At the DFT (PBEsol) level, monoclinic Eu2HFCl2 (P2_1/m, No. 11) (2/2 superlattice) shows a highest spin moment of any atom of 6.658 μ_B. At the r²SCAN+rVV10 level, MnPtSe4 (C2/m) shows a highest spin moment of any atom of 3.476 μ_B. According to v2-sregTM, hexagonal LaAmI6 (P-6, No. 174) (1/1 superlattice) has a highest spin moment of any atom of 6.260 μ_B. Measurements on CoF2 (P42/mnm) find an ordered moment of 2.57 μB (for Co, at a low temperature). At the TPSS level, rutile CoF2 shows a highest spin moment of any atom of 2.720 μ_B. As measured, CeCuSi (P63/mmc) has an ordered moment of 1.25 μB (polycrystal, for Ce, 2.5 K, neutron powder diffraction). At the TASK level, CeCuSi (P63/mmc) shows a highest spin moment of any atom of 0.741 μ_B. According to DFT (LDA), monoclinic Ti4CrWAl2Ga2 (Pm, No. 6) (4/4 superlattice) (remark: doubtful: differences from other cells or methods may come from unequal k-meshes, smearings or other settings) has a highest spin moment of any atom of 2.632 μ_B. According to hybrid DFT (HSE06), BaEuCu2Se2F2 (P4mm) (1 + 1 superlattice) has a highest spin moment of any atom of 6.717 μ_B. According to PBEsol+U, orthorhombic Gd2VAsO8 (Pmma, No. 51) (2/2 superlattice) has a highest spin moment of any atom of 6.849 μ_B. According to DSH, trigonal GdInO3 (P3m1, No. 156) (1/1 superlattice) has a highest spin moment of any atom of 6.923 μ_B. At the hybrid DFT (HSE06) level, tetragonal InCrFCl2 (P4/mmm, No. 123) shows a highest spin moment of any atom of 3.694 μ_B. At the hybrid DFT (HSE06) level, rhombohedral CsGdSe2 (R-3m, No. 166) shows a highest spin moment of any atom of 7.035 μ_B. According to TM, a sheet of CrSCl (two layers, parallel, Cl over Cl) has a highest spin moment of any atom of 2.968 μ_B. According to TASK, DyAsO4 (I41/amd) has a highest spin moment of any atom of 4.819 μ_B. At the DFT (LDA) level, monoclinic MoTaO4 (P2/m, No. 10) shows a highest spin moment of any atom of 2.229 μ_B. According to hybrid DFT (HSE06), a nanosheet of Mn2Ga2Se5 (2L, parallel orientation, Se eclipsing Se) has a highest spin moment of any atom of 4.595 μ_B. According to hybrid DFT (HSE06), tetragonal Zn2VSe4 (I-4, No. 82) has a highest spin moment of any atom of 1.205 μ_B.